Calculated properties

At the PBEsol+SOC level, Na2UF8 (I4/mmm) (+3.6% biaxial strain in the (001) plane) shows a volume per atom of 16 Å³ per atom.
At the GAM level, SrIrAlO6 (P-31c) shows a volume per atom of 14 Å³ per atom.
According to DFT-PBEsol, Lu4AsP3 (Pm-3m) has a volume per atom of 21 Å³ per atom.
At the PBE0 level, Pb2Hg2SSe3 (R3m) shows a volume per atom of 33 Å³ per atom.
According to DFT-PBEsol, In2GaAs3 (C2/m) (at 4 GPa) has a volume per atom of 20 Å³ per atom.
At the rev-vdW-DF2 level, Hf2Ta2Se7Te (Pm) shows a volume per atom of 24 Å³ per atom.
According to DFT-PBEsol, CuPbSeF (P4/nmm) has a volume per atom of 18 Å³ per atom.
At the TM level, Hg2ZnSb2 (P3m1) (+1% biaxial strain in the (0001) plane) shows a volume per atom of 25 Å³ per atom.
According to DFT-r2SCAN, W3MoCu2Co10 (P4/mmm) (at 5 GPa) has a volume per atom of 11 Å³ per atom.
According to DFT-HSE06, MgTiCl6 (R-3) has a volume per atom of 23 Å³ per atom.
In the lab, La2O2S (P-3m1) shows a volume of 19.70 Å³/atom (diffraction). According to optB86b-vdW, hexagonal lanthanum oxysulfide has a volume per atom of 20 Å³ per atom.
At the SevenNet-l3i5 (machine-learned potential) level, ZrRhGa (P63/mmc) shows a volume per atom of 17 Å³ per atom.
According to DFT-PBEsol, Hf4FeZn3 (P4/mmm) (spins alternating (110) planes) has a volume per atom of 17 Å³ per atom.
At the DFT-PBEsol level, CaAg2Si2 (I4/mmm) (+1.2% biaxial strain in the (100) plane) shows a volume per atom of 19 Å³ per atom.
According to DFT-PBEsol, Au2Cu (Cmcm) has a volume per atom of 15 Å³ per atom.
At the DFT-HSE06 level, MAX-phase niobium gallium carbide (+0.5% uniaxial strain along [0001]) shows a volume per atom of 14 Å³ per atom.
At the MACE-MPA-0 (machine-learned potential) level, Ti2SeS (P-3m1) shows a volume per atom of 16 Å³ per atom.
At the DFT-PBEsol level, Pt5Ni3 (P4/mmm) (spins alternating (110) planes) shows a volume per atom of 13 Å³ per atom.
Experiment gives Tl2MnSnTe4 (I-42m) a volume of 31.72 Å³/atom (175 K, diffraction). At the DFT-PBEsol level, Tl2MnSnTe4 (I-42m) shows a volume per atom of 30 Å³ per atom.
At the DFT-PBEsol level, Ta2Nb2VN5 (P-6m2) (+1.5% biaxial strain in the (0001) plane) shows a volume per atom of 10 Å³ per atom.
At the PET-OMat-S (machine-learned potential) level, Mg3Sn2S2Te3 (R3m) shows a volume per atom of 26 Å³ per atom.
At the DFT-PBEsol level, Co3Ni2GeSi4 (Amm2) shows a volume per atom of 11 Å³ per atom.
According to SOGGA, LaIr2In2 (I4/mmm) has a volume per atom of 21 Å³ per atom.
At the PBEsol+D3(BJ) level, AuGaSe2 (P-4m2) shows a volume per atom of 24 Å³ per atom.
According to SevenNet-l3i5 (machine-learned potential), TiW2AlC2 (P63/mmc) has a volume per atom of 12 Å³ per atom.
According to DFT-HSE06, Ta2IrAl5 (C2/m) has a volume per atom of 16 Å³ per atom.
At the MACE-MPA-0 (machine-learned potential) level, Fe4Ni2GaGe (P-4m2) shows a volume per atom of 12 Å³ per atom.
At the DFT-r2SCAN level, Mg2HgSSe2 (Cmc21) shows a volume per atom of 26 Å³ per atom.
At the PET-OMat-S (machine-learned potential) level, dihafnium silicide (Hf2Si) (I4/mcm) (+1.5% uniaxial strain along [100]) shows a volume per atom of 19 Å³ per atom.
According to DFT-HSE06, Sr2HfSe4 (I4/mmm) has a volume per atom of 29 Å³ per atom.
According to PET-OMat-S (machine-learned potential), Fe2RuMn3Ni2 (R3m) has a volume per atom of 12 Å³ per atom.
At the rev-vdW-DF2 level, digallium pentatelluride (Ga2Te5) (Cmc21) (+1.6% uniaxial strain along [100]) shows a volume per atom of 32 Å³ per atom.